When Y3LuSb2Te2 [Cm] is calculated with optB88-vdW, the DOS within ~0.4 eV of E_F is 0.418 states/eV per atom.
We ran vdW-DF2 on trigonal Al5As5GaP [P3m1] ((0001) plane strained biaxially by +1.2%) and found that its calculated bandgap is 1.22 eV.
We ran MACE-MPA-0 (machine-learned potential) on EuZnSi [P63/mmc] and found that its minimum optical phonon frequency ω_min at the Γ point (imaginary modes negative) is 74.82 cm-1.
We ran PBEsol on SrAl4O7 [C2/c] (+2% uniaxial strain along [010], other dimensions held) and found that its elastic strain energy is 3.100 meV atom⁻¹ and its σ (uniaxial, tension positive) is 3.776 GPa.
When rhombohedral FeKO6Y2 [R-3] is calculated with PBEsol, the G_VRH is 41.05 GPa, the Hill Young's modulus E_H is 102.5 GPa, the elastic constant C11 is 172.7 GPa, the elastic constant C12 is 65.18 GPa, the elastic constant C13 is 9.94 GPa and the elastic constant C33 is 122.3 GPa.
When Sn0.25Ge0.75S (Pnma) is measured, the band gap is 1.4 eV (nanostructure, diffuse reflectance). When monoclinic ordered Sn0.25Ge0.75S [Pm] (in the SnGe3Se4 lattice) is calculated with N12-SX, the calculated bandgap is 2.00 eV.
When GeSi9C2 [Pmm2] (+2.4% uniaxial strain along [100], other dimensions held) is calculated with r2SCAN, the DOS within ~0.4 eV of E_F is 0.039 states/eV per atom, the elastic strain energy is 6.411 meV atom⁻¹ and the σ (uniaxial, tension positive) is 5.146 GPa.
We ran PET-MAD-S 1.6 (machine-learned potential) on monoclinic Al2AsBi3GaIn [Pm] and found that its volume is 31.1 Å3/atom.
When orthorhombic Ag2CdGeS2Te2 [Fmm2] is calculated with r2SCAN+rVV10, the DOS within ~0.2 eV of E_F is 0.046 states/eV per atom.
When unstrained SrTiO3 (cubic, Pm-3m) is measured, the refractive index is 2.409 (at 589 nm, synthetic). When unstrained SrTiO3 (perovskite, Pm-3m) is measured, the electronic permittivity is 5.2. We ran r2SCAN+D3(BJ)-ATM on SrTiO3 [P21/m] (-3% uniaxial strain along [001]) and found that its average electronic part of the relative permittivity is 3.386 and its polarization-averaged long-wavelength refractive index is 1.840.
When monoclinic MgO3Sn [C2/m] is calculated with GW (G0W0@r2SCAN), the calculated lowest direct band-gap energy E_dir is 4.565 eV.
In the lab, unstrained FeGe (cubic B20, P213) shows a highest zone-centre phonon of 290 cm⁻¹ (single crystal, far-infrared reflectivity). We ran PBEsol on hexagonal FeGe (ε_biax = +3% in the (10-10) plane, all other strains zero) (remark: without LO-TO splitting) and found that its highest phonon wavenumber at q = 0 (without LO–TO splitting) is 305 cm-1.
When Al0.5In0.5N (alloy, wurtzite, P63mc) is measured, the optical gap is 2.56 eV (film, sputtered on sapphire, degenerate n-type 10^20-10^21 cm-3, Burstein-Moss shifted). We ran HLE16 on InAlN2 [Pmn21] (+1.6% uniaxial strain along [010]) and found that its calculated lowest direct band-gap energy E_dir is 1.682 eV.
In the lab, AgIn2 (I4/mcm) shows a volume of 22.17 Å³/atom (diffraction). We ran mBEEF on CuAl2-type AgIn2 and found that its volume is 22.2 Å3/atom.
We ran HSE06 on trigonal LiO2RbZn [P3m1] and found that its calculated lowest direct band-gap energy E_dir is 3.381 eV.
We ran r2SCAN on rhombohedral H6RhY [R-3m] and found that its volume is 8.2 Å3/atom.
We ran PBEsol on CuPN2 [I-42d] (-3.6% uniaxial strain along [001]) and found that its static dielectric constant κ is 11.0.
We ran MS-PBEl on tetragonal ordered Sc0.5Ga0.5N [P4/nmm] and found that its formation enthalpy is -0.89 eV atom⁻¹.
When tetragonal BiGaPt2Zr2 [I-42d] is calculated with r2SCAN, the formation enthalpy is -1.00 eV atom⁻¹.
We ran PBEsol on cubic AuCu7 [Fm-3m] and found that its electrical resistivity at 300 K is 2.8 μΩ-cm.
We ran PBEsol on monoclinic AgInMgS3 [Cm] and found that its G_VRH is 15.81 GPa, its Hill Young's modulus E_H is 43.61 GPa, its Hill-averaged Poisson ratio is 0.379, its polycrystalline P-wave velocity is 4.473 km/s and its speed of sound (shear waves, polycrystal) is 1.975 km/s.
When rhombohedral AuBa2Si [R3m] is calculated with AM05, the volume is 37.7 Å3/atom.
When trigonal AlGa5P6 [P31m] is calculated with PBEsol, the calculated lowest direct band-gap energy E_dir is 1.417 eV.
We ran LDA on monoclinic Br4InNaTl2 [P2/m] and found that its calculated bandgap is 1.42 eV.